First-principles data

hexagonal C2HfTa [P63mc] / LDA / computed band gap 0.00 eV
Ti3Co2NiSi3 [Amm2], +0.75% biaxial strain in the (001) plane / GGA-PBE / computed band gap 0.00 eV
MgGeN2 [R-3m], +0.8% uniaxial strain along [0001] / HSEsol / computed band gap 3.33 eV; vs measured: MgGeN2 (Pna21): band gap = 4.28 eV (film, optical transmittance)
ZrNbTi2O8 [C222] / r²SCAN / computed band gap 0.00 eV
trigonal GeMg4O8Si [P3m1] / HSE06@PBE / computed band gap 5.91 eV
cubic O2Zr [Fm-3m] / AM05 / computed band gap 3.32 eV; vs measured: band gap = 5.7 eV (cubic)
monoclinic AsGa4PSb2 [Pm] / PBEsol+D3(BJ) / computed band gap 0.00 eV
Zr2TiGeO8 [Cm] / r²SCAN / computed band gap 3.61 eV
tetragonal ordered Ba0.5Sr0.5F2 [P4/nmm], biaxially strained by +0.5% in the (001) plane / HSE06@PBE / computed band gap 8.83 eV
monoclinic LuO8Ta2Y [C2], biaxially strained by +2.4% in the (001) plane / HSE06@PBE / computed band gap 6.13 eV
triclinic AlGa6O12Sc [P1], biaxially strained by +0.75% in the (001) plane / HSE06 / computed band gap 4.17 eV
cubic ReTaYZn [F-43m], constrained to the ScTaReZn lattice / GGA-PBEsol / computed band gap 0.00 eV
PtNi3GeSi3 [Pm], -3% uniaxial strain along [100] / GGA-PBE / computed band gap 0.00 eV
CuAlCr4S8 [F-43m], at 6 GPa / GGA-PBEsol / computed band gap 0.00 eV
CuPt-ordered Ga2PAs [R3m] / GGA-PBEsol / computed band gap 1.28 eV; vs measured: Ga2PAs (alloy, F-43m): band gap = 2.0 eV (300 K)
HfSe2, two-dimensional crystal / GGA-PBEsol / computed band gap 0.78 eV
VOTe [Pmn21], on the lattice of TaOTe / r²SCAN / computed band gap 0.00 eV
orthorhombic In2N6ScY3 [Pmmm], biaxially strained by +2% in the (001) plane / LDA (remark: doubtful: the gap is so narrow that the bands may be crossed or inverted) / computed band gap 0.13 eV
3R-WS2 [R3m] / GW (G0W0@PBEsol) / computed band gap 1.29 eV; vs measured: optical gap = 2.07 eV (3R)
orthorhombic Mo2S8TiW [Pmm2] / r2SCAN+rVV10 / computed band gap 0.00 eV
Si3As4 [P63/m] / r²SCAN / computed band gap 0.00 eV
monoclinic Al6As2PSb3 [Cm] / PBE+D3(BJ) / computed band gap 0.46 eV
hexagonal GaS [P63mc], constrained to the GaSe lattice / HSE06@PBE / computed band gap 1.61 eV; vs measured: unstrained GaS (phase not stated): band gap = 2.53 eV (single crystal, 298 K, indirect)
trigonal Se4SnZr [P-3m1] / LDA / computed band gap 0.00 eV
HfZr3N4 [Pm-3m] / SCAN / computed band gap 0.00 eV
hexagonal MnNiP [P-62m], biaxially strained by +1.6% in the (0001) plane / GGA-PBE / computed band gap 0.00 eV
orthorhombic ordered Sn0.5Si0.5O2 [Cmmm], biaxially strained by -0.5% in the (001) plane / LDA / computed band gap 2.50 eV
Co4NiSi10 [I4/mmm] / GGA-PBE / computed band gap 0.00 eV
hexagonal Cl3La2Mn2N3 [P-6m2], constrained to the In2Mn2N3Cl3 lattice / r²SCAN / computed band gap 0.00 eV
triclinic Na2O4SnZn [P1] / PBE+D3(BJ) / computed band gap 1.48 eV
TiMo [Pm-3m] / LDA / computed band gap 0.00 eV
SnGeSi2O8 [C2], +1.2% biaxial strain in the (100) plane / GGA-PBE / computed band gap 3.31 eV